r²SCAN gives Mg₂AlAsN₄ in P1 a STH binding energy of 0.383 eV and a self-trapped hole (STH) level above Ev of 0.99 eV.

r²SCAN predicts that Hf₂Sn in P6₃/mmc has a net magnetic moment μ of 0.00 μB/atom.

GW (G0W0@r²SCAN) gives ScGaN2 in Pna21 (start: r²SCAN) a calculated band gap of 4.56 eV.

r²SCAN+U gives BaMn₂Fe₄O₁₁ in P6₃/mmc a calculated Eg (direct) of 1.66 eV.

r²SCAN gives RhPd₂ in I4/mmm a G of 89 GPa and an E-modulus of 233 GPa.

r²SCAN gives MgPd₄Si₂ in P4₂/mnm (NM calculation) a crystal density of 7.66 g/cm³, an atomisation energy per atom of 4.51 eV atom⁻¹ and a total DOS at the Fermi energy of 0.428 per eV per atom.

r²SCAN+rVV10 gives ordered ZnTe₀.₂₅Se₀.₇₅ in R3m a calculated Eg (direct) of 0.98 eV.

r²SCAN predicts that L12 HfAl₃ has a G of 74 GPa and an E-modulus of 182 GPa.

r²SCAN predicts that rock-salt SnAs has a mean atomic volume of 23.8 Å³/atom.

r²SCAN+rVV10 predicts that the akermanite Ca₂MgSi₂O₇ (001) surface has an electron affinity Eea calculated with a semilocal XC functional of -1.05 eV and an ionization energy (IE) calculated with a semilocal XC functional of 4.13 eV.

r²SCAN+rVV10 predicts that the AlGeP (112̄0) surface in P3m1 has a surface energy γ of 1.21 J m-2.

r²SCAN predicts that the NbOsSi (101) surface in Pnma has a vacuum work function of 4.36 eV.

HSE06 gives monoclinic CaGa₂O₄ a calculated band gap of 4.87 eV.

r²SCAN gives the neutral point defect V_{Hf} in Pt₂HfSi in Cmcm (Hf-rich chemical potentials) an energy of formation of 2.88 eV.

r²SCAN0 predicts that BiMg15Si8O32 in R-3m (remark: the magnetic order is undecided) has a maximum magnetic moment on an individual atom of 0.11 Bohr magnetons and a magnetic polarization J of 0.02 T.

r²SCAN predicts that the Ti₃Si₂ (221) surface in P4/mbm has a surface energy γ of 2.26 J m-2.

r²SCAN predicts that Ta2Al4C5 in R-3m has a mean atomic volume of 11.2 Å³/atom.

the study of a defect (r²SCAN+rVV10, against HSE06's band edges, with one trapped carrier's self-interaction removed) predicts that the point defect Cu_{Cd} in CdZn₂Se₃ in Cc has a defect formation energy at mid-gap under the most favorable growth conditions of 0.32 eV.

HSE06 predicts that Tb(SeO₃)Cl in Pnma (remark: without LO-TO splitting) has a top zone-centre optical mode of 904 1/cm.

r²SCAN gives Sn₆SiO₈ in F4̄3m a G of 22 GPa and an E-modulus of 56 GPa.

r²SCAN predicts that Hg₂SnSe₄ in I4̄ has an ε∞ (r2SCAN) of 9.52.

r²SCAN gives Cu₂Si in P6̄2m a mean atomic volume of 12.0 Å³/atom.

r²SCAN+rVV10 gives CuInTeS in Cc a crystal density of 5.61 g/cm³, an energy above the convex hull of competing phases of 24 meV per atom and an atomisation energy per atom of 3.53 eV atom⁻¹.

r²SCAN gives the Ni₈Zn (301) surface in I4/mmm a surface energy γ of 1.97 J m-2.

r²SCAN predicts that Ca₂Pt₃O₈ in C2/m has a mean atomic volume of 13.1 Å³/atom. Measurements on Ca2Pt3O8 (R-3m) find a volume of 13.13 Å³/atom (diffraction).

r²SCAN predicts that ordered Sn₀.₂₅Ge₀.₇₅O₂ in P3₂21 has a G of 18 GPa and an E-modulus of 46 GPa.

r²SCAN+rVV10 gives ordered Cd₀.₅Zn₀.₅Te₀.₅Se₀.₅ in R3m a G of 18 GPa and an E-modulus of 49 GPa.

r²SCAN predicts that the La₂IrPd₃Ge₄ (113) surface in P4mm has a surface energy γ of 1.19 J m-2.

r²SCAN+U gives Fe₇Ti₃O₁₅ in P1̄ a G of 73 GPa and an E-modulus of 195 GPa.

the study of a defect (r²SCAN, against HSE06's band edges) predicts that the point defect Ti_{Ga} in ordered Ga₀.₅Al₀.₅Sb in R3m has a defect formation energy at mid-gap under the most favorable growth conditions of 1.57 eV and a mid-gap defect formation energy minimised over sites and allowed chemical potentials of 1.57 eV.

r²SCAN predicts that Co5Os11 in P4/mmm has a lowest formation energy of an AB + BA antisite defect pair of -0.25 eV.

r²SCAN predicts that Zn₈Ti₇TcN₁₆ in P1 (remark: the magnetic order is undecided) has a net magnetic moment μ of 0.03 μB/atom.